Computed values

compound; symmetry; system; method; remark; result; experiment
free pair of neutral chlorine and osmium atoms; -; lowest-lying state found, measured from the free-atom dissociation limit; scalar-relativistic ωB97M-V; "not checked against measurements; lacks spin-orbit coupling, which matters here"; "V(r = 1.6 Å) 4.632 eV; V(r = 1.8 Å) -1.049 eV; V(r = 2 Å) -2.970 eV"; -
Cd₂Au₄Ca; I4/mmm, No. 139; r2SCAN-relaxed structure; HSE06; -; "ballistic conductance per unit area across the (001) plane 0.484 ×10¹⁵ S/m²; ballistic conductance per unit area across the (100) plane 0.518 ×10¹⁵ S/m²; ballistic conductance per unit area across the (110) plane 0.503 ×10¹⁵ S/m²; ballistic conductance per unit area across the (101) plane 0.485 ×10¹⁵ S/m²; ballistic conductance per unit area across the (111) plane 0.492 ×10¹⁵ S/m²"; -
oxidative addition step Ir(acac)(CO)₂ (g) + SiH₂Cl₂ (g) → Ir(SiH₂Cl)(acac)Cl(CO)₂ (g); -; acac: acetylacetonate; ωB97M-V//ωB97X-D3(BJ); "this method missed its lab check on activation energies; part of the path wasn't followed, so the barrier may be higher"; 298 K activation enthalpy for the singlet channel measured from the separated-reactant asymptote 75.8 kJ mol⁻¹; -
polar o-HfO₂ with 6.25% of the cations replaced by Ca and 3.12% of the O sites left vacant as compensation; -; fully relaxed, one Hf₃₀Ca₂O₆₂ special quasirandom structure (SQS), single-domain, x_1 along the long axis and x_3 along P, with P referenced to fluorite; r2SCAN+rVV10; not checked against measurements; "piezoelectric stress constant e33 -1.19 C m⁻²; piezoelectric stress constant e31 -1.13 C m⁻²; piezoelectric stress constant e32 -1.42 C m⁻²; piezoelectric stress constant e15 -0.18 C m⁻²; piezoelectric stress constant e24 0.53 C m⁻²"; -
HNMe2 adsorbed on Si(111), with one Cl on each top Si atom; -; molecular adsorbate, areal density 0.87 nm⁻²; r2SCAN+rVV10; -; nearest nonbonded approach of adsorbate H to surface Cl 2.79 Å; -
Al-substituted rutile TiO₂ (16-f.u. supercell, 2 Al_Ti, 1 oxygen vacancy); -; lowest arrangement found, (110) film at 0% biaxial strain, space group Fmm2, the ideal rutile cell's axes a ≤ b; PBEsol on r2SCAN+rVV10 geometries; "not checked against measurements; for one orientation of the dopants"; "mean Born effective charge Z*_aa of Al 3.92 e; average Born dynamical charge of Al along b 3.92 e; average c-axis Born charge of aluminum 3.47 e; mean Born effective charge Z*_aa of Ti 5.50 e; average Born dynamical charge of Ti along b 5.50 e; average c-axis Born charge of titanium 7.13 e"; -
parallel-stacked 5-layer WS₂ with an AbA BcB AbA BcB AbA sequence; -; site order: bottom to top, uppercase = anion; r2SCAN+rVV10; -; "interlayer spacing between layers 1 and 2 from the bottom (nearest atomic planes) 3.130 Å; interlayer spacing between layers 2 and 3 from the bottom (nearest atomic planes) 3.121 Å; interlayer spacing between layers 3 and 4 from the bottom (nearest atomic planes) 3.121 Å; interlayer spacing between layers 4 and 5 from the bottom (nearest atomic planes) 3.130 Å"; -
gallia; C2/m, No. 12; β-Ga2O3-type structure, b < c < a, β = 104°, equibiaxial tensile strain in the (010) plane, relaxed along the plane normal; r2SCAN; past the first instability in r2SCAN; "mean in-plane Cauchy stress at a biaxial strain of 14% 22.9 GPa; mean in-plane Cauchy stress at a biaxial strain of 16% 23.3 GPa"; -
reaction Ru(chd)(CO)3* → Ru(chd)(CO)2* + CO* on Ru(0001) precovered with 7.5 O per nm²; -; 1.59 nm² cell, chd: 1,3-cyclohexadiene; r2SCAN+rVV10//rev-vdW-DF2; the same calculation in rev-vdW-DF2 missed its lab check on clean surfaces' barriers; "activation energy (E_a) relative to the adsorbed reactant state 0.35 eV; transition-state energy relative to the gas-phase reactant -2.73 eV; E_TS(covered) − E_TS(clean), both relative to the gas phase 1.43 eV"; -
Sn₆Nb₆Y; P6/mmm, No. 191; -; r2SCAN; -; "lattice parameter a 5.781 Å; unit-cell edge length c 9.602 Å"; a = 5.75, c = 9.5 Å (293 K, diffraction)
amorphous mixed oxide of indium, gallium and zinc in the atomic proportions 4:2:3; -; "Ga atom (bonded to 4 O; 2.62 Å from the defect) at an O vacancy (charge 0; the missing O was bonded to 2 In, 1 Ga and 1 Zn; nearest metals In at 1.7 Å, Zn at 1.9 Å, In at 2.5 Å, Ga at 2.6 Å and Zn at 3.5 Å)"; LAK on r2SCAN geometries; "such values missed their lab check; a learned potential made the glass; it may ionize in a larger cell; the sign means little, as η is near 1"; gallium-71 quadrupolar coupling C_Q 26.9 MHz; -
In-Ga-O in the amorphous phase (In:Ga at. ratio 1:1); -; "O atom (of a hydroxyl; neighbours In at 2.17 Å (which has 5 O), In at 2.34 Å (6 O), In at 2.59 Å (7 O); H at 0.980 Å; 0.98 Å from the defect) at interstitial H (charge +1; as a hydroxyl; nearest metals In at 2.7 Å, In at 2.7 Å, In at 2.9 Å, Ga at 2.9 Å and In at 3.0 Å)"; LAK on r2SCAN geometries; "such values missed their lab check; a learned potential made the glass"; "¹⁷O QCC (C_Q) -5.51 MHz; EFG tensor asymmetry 0.06"; -